Calculated properties

According to PET-OMAD-S (machine-learned potential), Ga4As3Sb (space group P3m1) has an energy of formation of -0.24 eV/atom. At the PET-MAD-S 1.6 (machine-learned potential) level, rhombohedral ordered Sc$_{0.5}$Ga$_{0.5}$N (space group R$\bar{3}$m) (+1% (0001) biaxial strain, out-of-plane dimension fixed) shows an energy relative to the unstrained cell of 3.726 meV/atom and a mean in-plane stress, positive in tension of 5.650 GPa. According to DFT (LDA), BaSi4 (space group I4/mmm) (on the lattice of BaAl4) has a computed band gap of 0.00 eV. According to rigid-ion Morse (force field), tetragonal magnesium zinc oxide Mg$_{2}$ZnO$_{3}$ (space group I4/mmm) (+1.5% isotropic strain within the (001) plane) has a volume of 9.6 Å³/atom. At the WC level, Mo (space group Im-3m) shows a computed band gap of 0.00 eV. As measured, it has a band gap of 0 eV (a metal, no gap). According to DFT-PBEsol, tetragonal LaPS$_{4}$ (space group I$\bar{4}$) has a volume of 20.5 Å³/atom. According to DFT-PBE, MgHg2S3 (space group I-4m2) has an energy of formation of -0.55 eV/atom. According to DFT-r2SCAN, hexagonal strontium aluminum silicide SrAlSi (space group P$\bar{6}$m2) has a resistivity times mean free path, ρλ (in the basal plane) of 17.14 10⁻¹⁶ Ω m² and a resistivity times mean free path, ρλ (along c) of 28.51 10⁻¹⁶ Ω m². According to PBE+rVV10L, hcp Ag (space group P63/mmc) has a density of states within about 0.2 eV of the Fermi level of 0.282 states/eV per atom, a mean Fermi velocity of 13.44 10⁵ m/s, a Drude plasma energy (mean over directions) of 8.991 eV, a Drude plasma energy (in the basal plane) of 9.012 eV, a Drude plasma energy (along c) of 8.948 eV and a resistivity times mean free path, ρλ (mean over directions) of 8.465 10⁻¹⁶ Ω m². Experiment gives Ag (Fm-3m) a plasma energy of 9.01 eV, a plasma energy of 9.02 eV (Drude fit to optical data) and a plasma energy of 9 eV (approximate, Drude plasma energy). According to DFT-PBEsol, cubic sodium lithium selenide NaLiSe (space group F$\bar{4}$3m) has a highest zone-centre vibration of the computed cell of 334.5 cm⁻¹ and an energy of mixing from Li2Se and Na2Se in the Fm-3m structure of 57.86 meV/atom. At the DFT-PBEsol level, magnesite (magnesium carbonate) (space group R$\bar{3}$c) shows a bulk modulus of 114 GPa. Experiment gives it a bulk modulus of 114 GPa (magnesite, single crystal, 298 K, adiabatic). According to PBE0@PBE, trigonal SrAlSiH (space group P3m1) (-0.75% isotropic strain within the (0001) plane) has a computed smallest direct gap of 2.424 eV.